A15 triniobium aluminide [Pm-3n, No. 223] | PBE+D3 | a-axis length: 5.132 angstrom [experimental value: a = 5.18 Å (24.2 at.% Al)]
Tm2S3 [Ia-3] | optB88-vdW | cell volume per atom: 24.4 Å³/atom [experimental value: volume = 24.35 Å³/atom (diffraction)]
BiO(IO3) (bismuthyl iodate) [Pca21, No. 29] | MS2 | cell volume per atom: 14.8 Å³/atom [experimental value: volume = 14.96 Å³/atom (296 K, diffraction)]
LaRu4P12 [Im-3] | BEEF-vdW | total magnetic moment per atom: 0.00 μB/atom
NaVSi2O6 [C2/c] | LAK (remark: in its own antiferromagnetic order) | total magnetic moment per atom: 0.00 μB/atom
W [Im-3m] | r2SCANh | aggregate shear modulus: 178 GPa | orientation-averaged Young's modulus: 453 GPa | aggregate Poisson's ratio: 0.274 | stiffness matrix element C11: 588 GPa | stiffness matrix element C12: 207 GPa | stiffness matrix element C13: 207 GPa [experimental value: shear modulus = 161 GPa (polycrystal, 293 K), Young's modulus = 400 GPa (wire), Poisson's ratio = 0.27 (298 K, typical handbook value, wrought metal), C11 = 501 GPa (bcc, single crystal, 298 K), C12 = 198 GPa (bcc)]
InBr3 [C2/m] | HSE06 | calculated lowest direct bandgap: 4.02 eV
alpha-PdSn2 | r2SCAN0 | a-axis length: 6.514 angstrom | c lattice constant: 24.147 angstrom [experimental value: a = 6.491, c = 24.353 Å (diffraction)]
rock-salt uranium(III) nitride | vdW-DF2 | cell volume per atom: 15.9 Å³/atom [experimental value: volume = 14.56 Å³/atom (diffraction)]
Pb2VO2(SeO3)2Cl [P21, No. 4], at the r2SCAN geometry | HISS | calculated lowest direct bandgap: 3.06 eV
IrSe2 (iridium(IV) selenide) [Pnma, No. 62] | r2SCAN+rVV10 | cohesive energy per atom: 4.75 eV/atom
AlH3 (aluminum trihydride) [R-3c, No. 167] | HSE06 | calculated band gap Eg: 3.52 eV [experimental value: optical gap = 3.72 eV (powder, UV-vis diffuse reflectance absorption edge)]
Cs2HgSe2 [Pbam, No. 55] | r2SCAN+D3 | cell volume per atom: 40.5 Å³/atom [experimental value: volume = 39.83 Å³/atom (100 K, diffraction)]
pyrite-type SiP2 [Pa-3], on the r2SCAN structure | HISS | calculated band gap Eg: 0.00 eV [experimental value: SiP2 (phase not stated): band gap = 2.0 eV]
La2ZrS5 [Pnma, No. 62], at the r2SCAN geometry | CAM-B3LYP | calculated lowest direct bandgap: 4.65 eV
α-gallium(III) arsenate | SCAN, Reuss's bound, as under hydrostatic pressure | bulk modulus K: 37 GPa
MoF5 (molybdenum(V) fluoride) [C2/m, No. 12] | r2SCANh | cell volume per atom: 14.7 Å³/atom [experimental value: volume = 14.65 Å³/atom (diffraction)]
Na2B8O13 (sodium octaborate) [P21/c, No. 14] | rVV10 | cell volume per atom: 10.5 Å³/atom [experimental value: volume = 10.70 Å³/atom (diffraction)]
rock-salt calcium monoselenide | r2SCAN+rVV10 (remark: without LO-TO splitting) | maximum zone-center phonon frequency (no LO-TO splitting): 186 cm^-1 [experimental value: highest zone-centre phonon = 168 cm⁻¹ (single crystal, infrared reflection)]
zinc-blende CuCl [F-43m] | r2SCAN+D3 | aggregate shear modulus: 8.33 GPa | orientation-averaged Young's modulus: 23.9 GPa | aggregate Poisson's ratio: 0.434 | stiffness matrix element C11: 66.9 GPa | stiffness matrix element C12: 57.3 GPa | stiffness matrix element C13: 57.3 GPa [experimental value: shear modulus = 8.9 GPa, Young's modulus = 24.8 GPa, Poisson's ratio = 0.396 (zincblende, Hill average from single-crystal stiffnesses, ultrasonic pulse), C11 = 45.4 GPa (cubic, single crystal, 298 K), C12 = 36.3 GPa (cubic, single crystal, 298 K)]
Sm2O3 (samarium sesquioxide) [C2/m, No. 12], at the r2SCAN geometry | G0W0@HSE06 (remark: 4f levels left out) | calculated lowest direct bandgap: 6.42 eV [experimental value: Sm2O3 (B-form, C2/m): optical gap = 5.04 eV (film, 298 K, UV absorption edge)]
LiSrAl3N4 (strontium lithium aluminum nitride) [P-1, No. 2], at the r2SCAN geometry | G0W0@PBE | calculated band gap Eg: 4.53 eV [experimental value: band gap = 4.7 eV]
K3GdF6 [P21/c, No. 14] | revPBE (remark: without LO-TO splitting) | maximum zone-center phonon frequency (no LO-TO splitting): 421 cm^-1
Lu5Ge3 [P63/mcm, No. 193] | optB88-vdW | E_f: -0.79 eV/atom [experimental value: formation enthalpy = -744.8 kJ/mol (298.15 K)]